Simulation summary

orthorhombic AgCNS; GGA-PBEsol; calculated energy gap 2.14 eV [experiment: AgCNS (C2/c): band gap = 3.4 eV (powder, nanostructure, diffuse reflectance)]